When a neutral Ti interstitial in Ti$_3$MoN$_2$ (space group Imm2) (in-plane biaxial strain of -3%, (001)-oriented ({001} in the tetragonal setting), supercell size 30 atoms) is calculated with PBE, the maximum displacement of a host atom from its unrelaxed position is 1.182 Å. We ran LDA on a neutral Tl interstitial in Tl$_4$GeSnF$_{12}$ (space group P$\bar{3}$m1) (supercell of 36 atoms) and found that its maximum displacement of a host atom from its unrelaxed position is 2.247 Å. When niobyl phosphate(100) surface (space group P4/nmm) (d$_{slab}$ = 16.1 Å) is calculated with PBE0@PBE, the E$_{vac}$ − E$_{VBM}$ is 9.33 eV. We ran rSCAN on the (100) surface of PtGe2 (space group Pnnm) (14.4 Å film) (remark: doubtful: it includes the strain energy of another functional's geometry) and found that its surface formation energy is 1.57 J m⁻². When Zn$_3$SSe$_2$ (space group P6$_3$mc) is calculated with PBE, the a-axis lattice constant is 3.976 Å, the unit cell dimension c is 19.59 Å, the density is 4.780 g/cc, the average nearest-neighbor distance is 2.416 Å and the closest atom–atom distance is 2.360 Å. When diamond cubic elemental silicon is calculated with Tersoff (force field), the average volume per atom is 20.0 Å3/atom. When Si (Fd-3m) is measured, the volume is 20.02 Å³/atom (diffraction). When Hg on the Al site (site 2 of 3) in TaAl$_5$ (space group P6$_3$22) (x_Hg = 10%) is calculated with PBE, the a-axis lattice constant is 5.158 Å, the unit cell dimension c is 8.902 Å, the doped-site bond distance d$_{avg}$, averaged over the 12 nearest neighbours is 2.940 Å and the ΔV/V (per-atom volumes) is 4.680 %. We ran LDA on Si$_3$Ge$_2$Sn(11$\bar{2}$0) surface (space group P3m1) (6.0 Å thick hydrogen-passivated film) and found that its CBM depth below vacuum is 3.40 eV. When TiSn$_2$SSe$_5$ (space group Cm) is calculated with LDA, the density of electronic states g(E) within roughly 0.2 eV on either side of the Fermi level is 0.319 states/eV per atom. When TaFeP(001) surface (space group Pnma) (d$_{slab}$ = 13.7 Å) is calculated with PBEsol (remark: doubtful), the theoretical electronic band gap is 0.00 eV. We ran HSE06@PBE on CdZnSe2 (space group P3m1) and found that its theoretical lowest direct bandgap is 1.447 eV. In experiments on CdZnSe2 (alloy, F-43m), the band gap is 2.1 eV (experimental value quoted from Adachi's 2009 compilation). When Se substituting for P in LaIrP (space group I41md) (1 in 10) is calculated with MS2, the density of electronic states g(E) within roughly 0.4 eV on either side of the Fermi level is 0.569 states/eV per atom.